Simulation summary

* cobalt antimony sulfide (CoSbS) (space group P213, cubic): MACE-MPA-0+D3(BJ) (machine-learned potential) (remark: without LO-TO splitting) highest Γ-point phonon frequency 329 1/cm
* WMoRu6 (space group P-6m2, hexagonal): PBEsol (remark: without LO-TO splitting) highest Γ-point phonon frequency 244 1/cm
* CsCl-type TiRu, pressure: 3 GPa: LDA (remark: without LO-TO splitting) highest Γ-point phonon frequency 240 1/cm
* CaF2-type cobalt disilicide: PBE (remark: without LO-TO splitting) highest Γ-point phonon frequency 332 1/cm
* WMo (space group Cmme, orthorhombic), pressure: 12 GPa: r²SCAN (remark: without LO-TO splitting) highest Γ-point phonon frequency 276 1/cm
* lead(II) oxide (PbO) (space group Pmn21, orthorhombic), at the lattice parameters of SnO: LDA (remark: without LO-TO splitting) highest Γ-point phonon frequency 427 1/cm
* tin disulfide (SnS2), two-dimensional (2D) nanosheet, +0.75% equibiaxial in-plane strain: PET-OMat-S (machine-learned potential) (remark: without LO-TO splitting) highest Γ-point phonon frequency 342 1/cm
* wurtzite mercury telluride, -0.75% isotropic strain within the (11-20) plane: LDA (remark: without LO-TO splitting) highest Γ-point phonon frequency 144 1/cm [observed: HgTe (zinc blende, F-43m): highest zone-centre phonon = 116 cm⁻¹ (film, 1.5 K, resonant Raman scattering)]
* InGaN2 (space group P3m1, trigonal): PBEsol (remark: without LO-TO splitting) highest Γ-point phonon frequency 647 1/cm
* 1T-HfS2 (space group P-3m1), +0.5% biaxial strain in the (0001) plane: PBE+D3(BJ) (remark: without LO-TO splitting) highest Γ-point phonon frequency 331 1/cm [observed: unstrained HfS2 (P-3m1): highest zone-centre phonon = 336 cm⁻¹ (single crystal, Raman scattering)]
* α-Mg3Bi2 (space group P-3m1): r²SCAN (remark: without LO-TO splitting) highest Γ-point phonon frequency 241 1/cm
* zirconium germanate (ZrGeO4) (space group Cmmm, orthorhombic): SevenNet-l3i5+D3(BJ) (machine-learned potential) (remark: without LO-TO splitting) highest Γ-point phonon frequency 759 1/cm [observed: ZrGeO4 (I41/a): highest zone-centre phonon = 802 cm⁻¹ (powder, Raman spectroscopy)]
* NbTiGe2 (space group Cmmm, orthorhombic): PET-OMAD-S (machine-learned potential) (remark: without LO-TO splitting) highest Γ-point phonon frequency 295 1/cm
* Hf3ZrO8 (space group Pmm2, orthorhombic), pressure: 2 GPa: PBEsol (remark: without LO-TO splitting) highest Γ-point phonon frequency 691 1/cm
* Ag2CeAs2 (space group P-3m1, trigonal), -1.5% isotropic strain within the (10-10) plane: PET-OMat-S+D3(BJ) (machine-learned potential) (remark: without LO-TO splitting) highest Γ-point phonon frequency 196 1/cm
* LaYAl2Se6 (space group R32, rhombohedral): PBEsol (remark: without LO-TO splitting) highest Γ-point phonon frequency 314 1/cm
* Pt3Zn3Ga2 (space group Pmm2, orthorhombic): PET-OMat-S (machine-learned potential) (remark: without LO-TO splitting) highest Γ-point phonon frequency 222 1/cm
* Mg4Se3Te (space group P3m1, trigonal): PET-MAD-S 1.6 (machine-learned potential) (remark: without LO-TO splitting) highest Γ-point phonon frequency 321 1/cm
* HfMoSi4 (space group F222, orthorhombic): MACE-MPA-0 (machine-learned potential) (remark: without LO-TO splitting) highest Γ-point phonon frequency 341 1/cm
* antimony(III) telluride (Sb2Te3), two-dimensional (2D) nanosheet, -0.5% equibiaxial in-plane strain: PET-MAD-S 1.6 (machine-learned potential) (remark: without LO-TO splitting) highest Γ-point phonon frequency 181 1/cm
* AgCuGeTe3 (space group Cm, monoclinic): PBE (remark: without LO-TO splitting) highest Γ-point phonon frequency 202 1/cm
* RuRhAl2 (space group P4/mmm, tetragonal), +2% [110] uniaxial strain, lateral dimensions fixed: MACE-MPA-0 (machine-learned potential) (remark: without LO-TO splitting) highest Γ-point phonon frequency 346 1/cm
* half-Heusler YNiBi (space group F-43m, cubic): PBE (remark: without LO-TO splitting) highest Γ-point phonon frequency 175 1/cm
* rock-salt HfN (space group Fm-3m), at 3 GPa: SCAN (remark: without LO-TO splitting) highest Γ-point phonon frequency 499 1/cm
* ScAg2 (space group I4/mmm, tetragonal): PET-OMat-S (machine-learned potential) (remark: without LO-TO splitting) highest Γ-point phonon frequency 203 1/cm
* MgCd3Mn4O8 (space group P3m1, trigonal): CHGNet 0.3.0 (machine-learned potential) (remark: not the ground state; without LO-TO splitting) highest Γ-point phonon frequency 407 1/cm
* Sc4InGaN6 (space group Pm): MACE-MPA-0 (machine-learned potential) (remark: without LO-TO splitting) highest Γ-point phonon frequency 612 1/cm
* 3R β-CuCNS (space group R3m, rhombohedral): PBEsol (remark: without LO-TO splitting) highest Γ-point phonon frequency 2191 1/cm [observed: highest zone-centre phonon = 2173 cm⁻¹ (3-layer polytype, powder, Raman)]
* NaZnP (space group P63mc, hexagonal): PBEsol (remark: without LO-TO splitting) highest Γ-point phonon frequency 335 1/cm
* SbTaO4 (space group Pmn21, orthorhombic): PBEsol (remark: without LO-TO splitting) highest Γ-point phonon frequency 763 1/cm
* FeAl (space group Pm-3m), +2.4% biaxial strain in the (001) plane: MEAM (force field) (remark: without LO-TO splitting) highest Γ-point phonon frequency 233 1/cm
* lanthanum yttrium oxide (LaYO3) (space group P3m1, trigonal), -1.5% biaxial strain in (10-10), no Poisson relaxation: PBEsol (remark: without LO-TO splitting) highest Γ-point phonon frequency 504 1/cm